{"compound": "HgCu₂SiSeTe₃", "space_group": "P1, #1", "method": "PET-OMAD-S (machine-learned potential)", "bulk modulus B0 [GPa]": 47}
{"compound": "Al₂W₂O₇ (aluminum tungsten oxide)", "space_group": "C2/m, #12", "system": "at p = 2.5 GPa", "method": "r²SCAN", "longest Al–neighbour distance in the first coordination sphere [Å]": 1.837, "change in cell volume [%]": -1.566}
{"compound": "Sc4GeAsTe2", "space_group": "P2/m", "method": "OFR2", "average volume per atom [A^3/atom]": 23}
{"compound": "C₁₀H₈I₂N₂Pt", "space_group": "C2/c, #15", "method": "rVV10", "formation enthalpy [eV atom⁻¹]": -0.1}
{"compound": "SrPdO3", "space_group": "P63/mmc", "method": "GGA-PBEsol", "directionally averaged hole effective mass (harmonic mean) [m₀]": 2.064}
{"compound": "dichromium phosphide (Cr₂P)", "space_group": "Fm3̄m, #225", "method": "OFR2", "average volume per atom [A^3/atom]": 13, "measured": "Cr2P (Imm2): volume = 12.10 Å³/atom (diffraction)"}
{"compound": "Sc2InS", "space_group": "P63/mmc", "method": "r²SCAN", "formation enthalpy [eV atom⁻¹]": -1.3}
{"compound": "manganous bromide (MnBr₂)", "space_group": "P4/nbm, #125", "method": "B3LYP", "maximum spin magnetic moment on a single atom [Bohr magnetons]": 4.538, "measured": "MnBr2 (trigonal, P-3m1): ordered moment = 5 μB (for Mn, 1.35 K)"}